| Formula | Symmetry | System | Theory | Remark | net spin moment [μB/atom] | measured |
|---|---|---|---|---|---|---|
| Y-Mn-Al-Pb compound Y3MnAl3Pb2 | P-62m | - | optPBE-vdW | - | 0.16 | - |
| Fe-Pt compound FePt3 | I4/mmm | - | DFT-LDA | - | 0.89 | Fe0.25Pt0.75 (alloy, Fm-3m): saturation moment per atom 0.94 μB (4.2 K, magnetization) |
| Ni-Pb compound Ni3Pb | Pm-3m | on the lattice of Pd3Pb | hybrid DFT (HSE06) | - | 0.50 | - |
| platinum copper fluoride PtCuF4 | C2/m | on the lattice of PtAgF4 | hybrid DFT (HSE06) | - | 0.17 | - |
| BeFe2Si | P4/mmm | - | r2SCAN+rVV10 | - | 0.33 | - |
| Co-Sn-Ni compound CoSnNi6 | P4/mmm | - | SOGGA | - | 0.50 | - |
| La-Gd-Ni-Ga compound LaGdNi4Ga2 | P-6m2 | at 12 GPa | DFT (PBEsol) | - | 0.88 | - |
| strontium nickel manganese germanide SrNiMnGe2 | I-4m2 | - | WC | - | 0.56 | - |
| Co-Ag-Pd compound Co4AgPd | P4/mmm | - | SCAN | - | 1.28 | - |
| chromium bismuth telluride CrBiTe2 | R-3m | - | DFT (PBEsol) | - | 0.00 | - |
| CrFe5Tl2 | I4/mmm | - | DFT (r2SCAN) | doubtful | 1.31 | - |
| Ru-Co-Ni-Al compound Ru2CoNi2Al3 | R3m | +2% uniaxial strain along [1-100] | HSEsol | doubtful: the cells may be in different spin or electronic states, so their differences needn't come from the stated change | 0.42 | - |
| silver manganese vanadium sulfide Ag3Mn3VS8 | R-3m | - | HISS | - | 0.87 | - |
| Fe-Ir compound FeIr4 | C2/m | -3% biaxial strain in the (001) plane, other dimensions held | hybrid DFT (HSE06) | - | 0.00 | - |
| Fe-Co-Ni-Pd compound FeCo2NiPd | P-1 | P-1 order with 80% unlike pairs | MS1 | doubtful: the cells may be in different spin or electronic states, so their differences needn't come from the stated change | 1.52 | - |
| Ru-Co-Ni compound Ru2Co5Ni | I4/mmm | - | DFT (PBEsol) | - | 0.74 | - |